Al₂EuIr₂ [#129] by r²SCAN+U => total-energy difference between valence configurations (trivalent minus divalent) 0.27 eV per ion, (V_divalent − V_trivalent)/V_divalent 2.9 %
tetragonal AGS by HSE06+D3 => average volume per atom 20.9 A^3/atom; vs experimental value: volume 21.30 Å³/atom (diffraction)
LaMnSi [#129] by DFT-PBEsol => highest magnetic moment on any atom 1.75 μ_B, saturation magnetic polarisation Js 0.35 T, abs(P(EF)) 71 %, energy of the lowest non-ferromagnetic order relative to the ferromagnetic state 11 meV per magnetic atom; vs experimental value: ordered moment 3.27 μB (for Mn, at 1.4 K, by neutron diffraction, on a polycrystal), saturation moment per atom 0.08 μB (PbFCl type)
Bi₆Ca₄Rh₇ (110) surface [#229] by DFT (r2SCAN) => surface energy 1.05 J m⁻²
YCuPb [P63mc] by DFT (r2SCAN) => mass per unit volume 8.89 g/cm³, decomposition energy ΔEd (compound minus competing phases) 21 meV/atom, atomization energy per atom 4.12 eV per atom, total density of states (TDOS) at EF 0.12 per eV per atom
Ba₁₁Cd₆Sb₁₂ [#12] by G0W0 with spin-orbit coupling => calculated E_gap 0.68 eV
C₂ThU (101̄7) surface [#166] by DFT (r2SCAN) => surface energy 1.46 J m⁻²
ordered Hg₀.₂₅Zn₀.₇₅Te [#31] by DFT (r2SCAN) => mass per unit volume 6.25 g/cm³, decomposition energy ΔEd (compound minus competing phases) 10 meV/atom, atomization energy per atom 2.21 eV per atom
Na2Pb3S4 [C2/m], temperature: 300 by Boltzmann equation in r²SCAN+rVV10 => κl,avg (300 K, phonon BTE, r2SCAN) 1.01 W/(m K), lowest directional κL at 300 K (r2SCAN, phonon BTE) 0.68 W/(m K), κph anisotropy ratio (max/min, 300 K, r2SCAN-BTE) 1.87, mean relative phonon linewidth at 300 K (BTE, r2SCAN) 7.39 %, Wigner coherence term as a fraction of the total lattice thermal conductivity at 300 K (r2SCAN, Boltzmann transport) 27.55 %
Pr5Sn3 [P63/mcm], (0001) surface by DFT (r2SCAN) => vacuum work function 2.67 eV
CaLiN [#62] by r²SCAN+rVV10, under hydrostatic pressure => hydrostatic bulk modulus 77 GPa
Cd4MnTe5 [I-4m2] by r²SCAN+rVV10 => average volume per atom 33.8 A^3/atom
Co₂ZnZr₂ (201) surface [#127] by DFT (r2SCAN) => surface energy 1.80 J m⁻²
GeNdTi [#129] by DFT-PBEsol (remark: 4f moments left out; the magnetic order is undecided) => highest magnetic moment on any atom 0.23 μ_B, saturation magnetic polarisation Js 0.02 T, abs(P(EF)) 7 %, energy of the lowest non-ferromagnetic order relative to the ferromagnetic state 4 meV per magnetic atom; vs experimental value: ordered moment 2.6 μB (for Nd, 2 K, neutron powder diffraction)
SeSi₂ [#74] by r²SCAN+rVV10 => mass per unit volume 3.27 g/cm³, decomposition energy ΔEd (compound minus competing phases) 146 meV/atom, atomization energy per atom 4.22 eV per atom
H₃NiY [#63] by DFT (r2SCAN) => elastic shear modulus 64 GPa, Young modulus 159 GPa
CuInMg₂Se₄ [#8] by hybrid DFT (HSE06) => calculated E_gap 1.00 eV
CuSbSe (120) surface [#31] by r²SCAN+rVV10 => surface energy 0.56 J m⁻²
Ti4SnSb [I4mm] by DFT (r2SCAN) => net magnetic moment μ 0.00 Bohr magnetons per atom
Fe3Co4 [I4/mmm] by DFT (r2SCAN) => calculated E_gap 0.00 eV
zircon-type BNbO₄ by DFT (r2SCAN) => heat of formation -2.80 eV per atom
LaO₉V₃ (310) surface [#20] by DFT (r2SCAN) => surface energy 0.52 J m⁻²
Ag3GeTe4 [I-42m] by r²SCAN+rVV10 => net magnetic moment μ 0.00 Bohr magnetons per atom
Au₃LaSr (010) surface [#63] by DFT (r2SCAN) => vacuum work function 2.56 eV
Cl₃GeLi (112̄0) surface [#161] by r²SCAN+rVV10 => surface energy 0.21 J m⁻²
B2 CoFe by DFT (r2SCAN) => highest magnetic moment on any atom 3.09 μ_B, saturation magnetic polarisation Js 2.46 T, abs(P(EF)) 18 %, energy of the lowest non-ferromagnetic order relative to the ferromagnetic state 339 meV per magnetic atom; vs experimental value: ordered moment 3 μB (B2, for Fe, ordered alloy, approximate value, polarised neutron diffraction), saturation magnetisation 2.433 T (wairauite)
ordered Hg₀.₂₅Cd₀.₇₅Te [#121] by r²SCAN+rVV10 => mass per unit volume 6.28 g/cm³, decomposition energy ΔEd (compound minus competing phases) 3 meV/atom, atomization energy per atom 2.27 eV per atom
TiCo6Ge6 [P6/mmm], (10-10) surface by DFT (r2SCAN) => surface energy 1.60 J m⁻²
B₂TiV (111) surface [#38] by DFT (r2SCAN) => surface energy 3.22 J m⁻²
Zr2Se3 [C2/m] by DFT (r2SCAN) => compression modulus 71 GPa
FeMnO₆Y₂ [#14] by r²SCAN+U => heat of formation -2.94 eV per atom
BaCsPS₄ [#62] by hybrid DFT (HSE06) => calculated E_gap 3.47 eV